First-principles data

| Compound | Space group | System | Theory | Remark | Result | observed |
|---|---|---|---|---|---|---|
| orthorhombic Ir3Co5 | Pmm2 | - | MACE-MPA-0 (machine-learned potential) | - | bulk modulus B0 249 GPa | - |
| Cd2Hg5S4Se3 | R3m | - | PET-OMat-S (machine-learned potential) | - | lowest zone-center optical phonon frequency (negative if imaginary) 15.13 cm^-1 | - |
| cubic MgSn3C | Pm-3m | - | DFT (PBEsol) | - | average volume per atom 21.4 Å³/atom | - |
| CrSi2-type WAl2 | - | - | r2SCAN meta-GGA | - | DOS near EF (about ±0.2 eV) 0.698 states/eV per atom | - |
| ScIn2YN4 | Pmm2 | on the lattice of ScGa2YN4 | r²SCAN50 | - | calculated min. direct gap 6.014 eV | - |
| Ag2ZnSiTe4 | I-42m | - | MACE-MPA-0 (machine-learned potential) | - | elastic constant C44 15.98 GPa; Poisson's ratio (Voigt–Reuss–Hill average) 0.357; longitudinal sound velocity vl (polycrystalline) 3.168 km/s; polycrystalline transverse sound velocity 1.495 km/s; θD from elastic constants 159.4 K | - |
| AuRh7 | Fm-3m | -2.4% uniaxial strain along [110] | r²SCAN+rVV10 | - | average volume per atom 13.9 Å³/atom | - |
| tetragonal Mn5Fe2Pt7 | P4/mmm | - | DFT (PBEsol) | not the ground state | formation enthalpy -0.16 eV per atom | - |
| Ba2LaTaO6 | C2/m | - | MS-B86bl | - | calculated min. direct gap 3.965 eV | - |
| cubic SrVO3 | - | - | rMS-RPBEl | - | average volume per atom 11.7 Å³/atom | volume = 11.33 Å³/atom (diffraction) |
| rhombohedral KTlBr2 | R-3m | same cell size and shape as KTlI2 | DFT (PBEsol) | - | calculated bandgap energy 3.21 eV | - |
| monoclinic Ba2Sr4N3H3 | C2/m | +1% isotropic strain within the (010) plane | r²SCAN+rVV10 | - | calculated min. direct gap 1.983 eV | - |